{"compound": "ScNbO4", "space_group": "Cmmm, #65", "system": "+2.4% biaxial strain in the (010) plane", "method": "GGA-PBE", "volume [Å³/atom]": 12}
{"compound": "Sn5S8Se2", "space_group": "P3m1, #156", "method": "PBE+D3(BJ)", "volume [Å³/atom]": 23}
{"compound": "GaSc2Al3N6", "space_group": "Amm2, #38", "method": "r²SCAN", "volume [Å³/atom]": 10}
{"compound": "NbP", "space_group": "P-6m2, #187", "method": "SevenNet-0 (machine-learned potential)", "volume [Å³/atom]": 16}
{"compound": "cubic Ag2O", "method": "PET-OMat-S (machine-learned potential)", "volume [Å³/atom]": 19, "experimental value": "volume = 17.50 Å³/atom (diffraction)"}
{"compound": "brucite MgH2O2", "method": "MACE-MPA-0+D3(BJ) (machine-learned potential)", "volume [Å³/atom]": 8, "experimental value": "volume = 8.15 Å³/atom (diffraction)"}
{"compound": "CuInC2O6", "space_group": "R-3, #148", "method": "GGA-PBE", "volume [Å³/atom]": 11}
{"compound": "SnSeS", "space_group": "P-3m1, #164", "method": "rev-vdW-DF2", "volume [Å³/atom]": 24}
{"compound": "Nb3VC2N2", "space_group": "Cm, #8", "method": "GGA-PBEsol", "volume [Å³/atom]": 10}
{"compound": "Cs2AlGaS4", "space_group": "C2, #5", "system": "-2.4% biaxial strain in the (001) plane", "method": "MS2", "volume [Å³/atom]": 30}
{"compound": "La2YAl3O9", "space_group": "Cmmm, #65", "system": "-0.8% biaxial strain in the (001) plane", "method": "MACE-MPA-0 (machine-learned potential)", "volume [Å³/atom]": 11}
{"compound": "K4HfCO6", "space_group": "Imm2, #44", "method": "CHGNet 0.3.0 (machine-learned potential)", "volume [Å³/atom]": 18}
{"compound": "Au", "method": "GGA-PBE", "volume [Å³/atom]": 18, "experimental value": "volume = 16.88 Å³/atom (293 K, diffraction)"}
{"compound": "W3Pt2Al4", "space_group": "C222", "method": "GGA-PBE", "volume [Å³/atom]": 15}
{"compound": "MgZn2O3", "space_group": "I-4m2", "system": "-1.2% biaxial strain in the (001) plane", "method": "rigid-ion Morse (force field)", "volume [Å³/atom]": 12}
{"compound": "beta-Si3N4", "method": "PET-OMat-S+D3(BJ) (machine-learned potential)", "volume [Å³/atom]": 10, "experimental value": "volume = 10.40 Å³/atom (295 K, diffraction)"}
{"compound": "ZrSi3Ge4", "space_group": "P3m1, #156", "method": "GGA-PBE", "volume [Å³/atom]": 24}
{"compound": "Ta3Re7", "space_group": "P3m1", "system": "at 4 GPa", "method": "SevenNet-0 (machine-learned potential)", "volume [Å³/atom]": 16}
{"compound": "CsHgSb", "space_group": "P63/mmc, #194", "method": "GGA-PBE", "volume [Å³/atom]": 42}
{"compound": "Cr2AlB2 MAB phase", "method": "GGA-PBE", "volume [Å³/atom]": 9}
{"compound": "Al7As4Sb3", "space_group": "R3m, #160", "method": "rev-vdW-DF2", "volume [Å³/atom]": 26}
{"compound": "InAlO3", "space_group": "R32, #155", "system": "-1.5% uniaxial strain along [1-100]", "method": "SevenNet-0 (machine-learned potential)", "volume [Å³/atom]": 11}
{"compound": "Nb3O7F", "space_group": "Cmmm, #65", "method": "GGA-PBE", "volume [Å³/atom]": 12}
{"compound": "In6P2As3Sb", "space_group": "P3m1, #156", "system": "+1% biaxial strain in the (0001) plane", "method": "GGA-PBEsol", "volume [Å³/atom]": 23}